Computed values

Formula	Symmetry	Method	Result	measured
Pb₃Bi₂S₆	Cmcm	BLYP	a-axis length 4.172 Å; b 14.064 Å; c-axis length 21.552 Å	a = 4.09, b = 13.58, c = 20.51 Å (diffraction, on the paper's own axes)
α-lithium orthoborate	-	BLYP	calculated band gap 5.38 eV	-